Computed values

double half-Heusler FeNiSb2Ti2 by r2SCAN → magnetic moment 0.00 μB/atom
AuCu2SbSe4 (I-42m, no. 121) by r2SCAN+rVV10 → magnetic moment 0.00 μB/atom
Nd2O4TeTh (P4/mmm, no. 123) by HSE06 (remark: 4f moments left out) → magnetic moment 0.00 μB/atom
BrIn7MoSb15Sn4Zn4 (P1, no. 1) by r2SCAN+rVV10 (remark: the magnetic order is undecided) → magnetic moment 0.09 μB/atom
niobium molybdenum nickel silicide NbMoNi3Si (P6_3mc, no. 186) by r2SCAN → magnetic moment 0.39 μB/atom
sodium copper oxide NaCuO2 (Pnnm, no. 58) by r2SCAN+U → magnetic moment 0.00 μB/atom
cobalt boride Co3B (I4/mcm, no. 140) by r2SCAN → magnetic moment 1.11 μB/atom [expt.: Co3B (Pnma): net moment = 0.825 μB/atom (at a low temperature, on a bulk sample)]
mercury beryllium fluoride HgBeF4 (Ama2, no. 40) by r2SCAN → magnetic moment 0.00 μB/atom
C2Hf2N2ScZr (R3m, no. 160) by r2SCAN → magnetic moment 0.00 μB/atom
Cu2Ni3O8Te2 (R-3m, no. 166) by r2SCAN+U → magnetic moment 0.00 μB/atom
copper manganese aluminum oxide CuMn2AlO6 (P1, no. 1) by r2SCAN+U → magnetic moment 0.20 μB/atom
magnesium zinc sulfide MgZnS2 (Pna2_1, no. 33) by r2SCAN → magnetic moment 0.00 μB/atom